Computed values

* Li2MgI4 (space group I-42m): DD-r2SCANH with spin-orbit coupling excess of the smallest direct bandgap over the fundamental bandgap at the DD-r2SCANH level 0.00 eV
* orthorhombic Hg1 S1 Sr1 Te1 (space group Cmc2$_{1}$): r2SCAN with independent particles and vdW-DF-cx's gap high-frequency dielectric constant ε$_{∞}$ in the independent-particle approximation 9.93, variation of the optical absorption onset with polarisation 0.87 eV
* Y4Se5 (space group I4/m): DFT-r2SCAN total magnetic moment per atom 0.00 μ_B/atom
* AgBiS2 (space group Fd-3m): r2SCAN+D4 D$_{calc}$ 7.18 g/cm^3, decomposition energy ΔE$_{d}$ (compound minus competing phases) 3 meV atom⁻¹; vs measured: AgBiS2 (matildite, P-3m1): density = 6.9 g/cm³ (specific gravity of mineral)
* orthorhombic Hf1 Li1 Rb1 Te3 (space group Pnma): DFT-r2SCAN (remark: without LO-TO splitting) highest optical phonon frequency at Γ 360 1/cm
* Ca3AsN (space group Pnma): self-consistent phonons (a learned potential corrected by r2SCAN, on DFT's structure as the potential relaxed it when warm) mean atomic volume at 300 K by SCPH with an r²SCAN-corrected machine-learned force field 21.59 Å^3/atom, anharmonicity measure σ at 300 K from SCPH with an r2SCAN-corrected potential 0.23; vs measured: volume = 21.45 Å³/atom (diffraction)
* ScPtH3 (space group Cmcm): DFT-r2SCAN formation enthalpy -0.59 eV per atom
* LuIrH (space group P4/mmm): r2SCAN+rVV10 ħω_p (largest principal component) 8.52 eV, ħω_p,max − ħω_p,min 5.49 eV